Simulation summary

PET-OMAD-S (machine-learned potential) gives RbInBiH [#160] (remark: without LO-TO splitting) a highest zone-center phonon frequency of 1350 cm⁻¹. r2SCAN+D3(BJ) predicts that C<sub>4</sub>H<sub>8</sub>I<sub>4</sub>Sn [#114] (at 1.5 GPa) (remark: without LO-TO splitting) has a highest zone-center phonon frequency of 3181 cm⁻¹. r2SCAN predicts that Y<sub>2</sub>O<sub>3</sub> [#61] (on the lattice of In2O3) (remark: without LO-TO splitting) has a highest zone-center phonon frequency of 703 cm⁻¹. In the lab, unstrained Y2O3 (Ia-3) shows a highest zone-centre phonon of 592 cm⁻¹ (powder, Raman). PBEsol predicts that Hf<sub>2</sub>AuNiCu<sub>2</sub>In<sub>2</sub> [#115] (remark: without LO-TO splitting) has a highest zone-center phonon frequency of 191 cm⁻¹. PBEsol predicts that Hf<sub>6</sub>MoCu [#47] (remark: without LO-TO splitting) has a highest zone-center phonon frequency of 173 cm⁻¹. PBEsol predicts that BaZrIrAl [F-43m] (remark: without LO-TO splitting) has a highest zone-center phonon frequency of 234 cm⁻¹. HSE06 predicts that Hf3Cu [P4/mmm] (remark: without LO-TO splitting) has a highest zone-center phonon frequency of 148 cm⁻¹. MACE-MPA-0 (machine-learned potential) predicts that CaLa<sub>2</sub>TiP<sub>4</sub> [#10] (remark: without LO-TO splitting) has a highest zone-center phonon frequency of 305 cm⁻¹. PBEsol gives AlPb<sub>2</sub>TaO<sub>6</sub> [#225] (remark: without LO-TO splitting) a highest zone-center phonon frequency of 823 cm⁻¹. PBEsol predicts that Ti<sub>5</sub>Co<sub>4</sub>Al [#123] (remark: without LO-TO splitting) has a highest zone-center phonon frequency of 322 cm⁻¹. PBEsol predicts that CdZn<sub>3</sub>O<sub>4</sub> [#166] (remark: without LO-TO splitting) has a highest zone-center phonon frequency of 501 cm⁻¹. LDA predicts that Ni<sub>3</sub>AuIn<sub>2</sub> [#191] (remark: without LO-TO splitting) has a highest zone-center phonon frequency of 257 cm⁻¹.